Q: What does DFT-LDA give for Co₄CuNiAl₂ (Cmmm)?
A: The magnetization M is 0.59 μ_B/atom.

Task: estimate the PET-OMat-S (machine-learned potential) result for Sn₃Ge₅Se₂Te₆ (Cm) (remark: without LO-TO splitting).
Answer: highest optical phonon frequency at Γ 176 cm⁻¹

Q: What does SevenNet-0 (machine-learned potential) give for Pd₈Sn₂Bi (C2/m)?
A: The bulk modulus is 118 GPa.

Task: estimate the r2SCAN meta-GGA result for Co₂Pt₂Cu (Imm2).
Answer: calculated band gap 0.00 eV

Task: estimate the DFT (PBEsol) result for Na₃Cu₃Sb₂Se₂S₆ (P1).
Answer: formation energy -0.46 eV atom⁻¹

Q: What does DFT (PBEsol) give for HgBe₂SeTe₂ (C222)?
A: The formation energy is -0.15 eV atom⁻¹.

Task: estimate the r2SCAN meta-GGA result for Mn₂Ga₂Si (P-3m1) (spins alternating (11-20) planes) (remark: doubtful: it includes the strain energy of another functional's geometry).
Answer: energy relative to the FM-initialized state 149.3 meV per Mn atom

Task: estimate the DFT (PBEsol) result for Li₂Sn₂Se₃ (C2/m).
Answer: formation energy -0.74 eV atom⁻¹

Task: estimate the HSE06 hybrid DFT result for Ba₃CaPb₂O₈ (P-3m1).
Answer: mean atomic volume 18.5 Å3/atom

Experimentally, CuGaO2 (Pna21) has a = 5.46, b = 6.61, c = 5.274 Å (293 K, synchrotron powder X-ray diffraction, on the paper's own axes). Experimentally, unstrained CuGaO2 (R-3m) has a density of 6.034 g/cm³ (X-ray).
Task: estimate the HSE06 hybrid DFT result for beta-copper gallium oxide (-1.6% biaxial strain in the (010) plane).
Answer: unit-cell edge length a 5.337 Å, b-axis length 6.706 Å, cell length c 5.284 Å, ρ 5.805 g/cm³, mean nearest-neighbor separation 1.889 Å and smallest first-neighbour distance of copper 2.034 Å

Task: estimate the r2SCAN meta-GGA result for ZnTiGa₂ (P4/mmm).
Answer: bulk modulus 117 GPa

Q: What does r²SCAN-L give for TaSb (P2₁3)?
A: The mean atomic volume is 20.0 Å3/atom.

Q: What does r²SCAN+rVV10 give for PtAgCu2Al6 (P3m1)?
A: The formation energy is -0.35 eV atom⁻¹.

Task: estimate the DFT (PBEsol) result for H₄CoNBr₃ (P6₃).
Answer: mean atomic volume 15.7 Å3/atom

Q: What does DFT (PBEsol) give for CoPtIr2Ge2Si6 (Pm) (-1% biaxial strain in the (001) plane)?
A: The density of states within about 0.4 eV of the Fermi energy is 0.292 states/eV per atom, the strain energy is 1.487 meV atom⁻¹ and the avg. in-plane stress (+ = tension) is -1.328 GPa.

Task: estimate the PET-OMat-S (machine-learned potential) result for UFe₂Si₂ (I4/mmm).
Answer: bulk modulus 171 GPa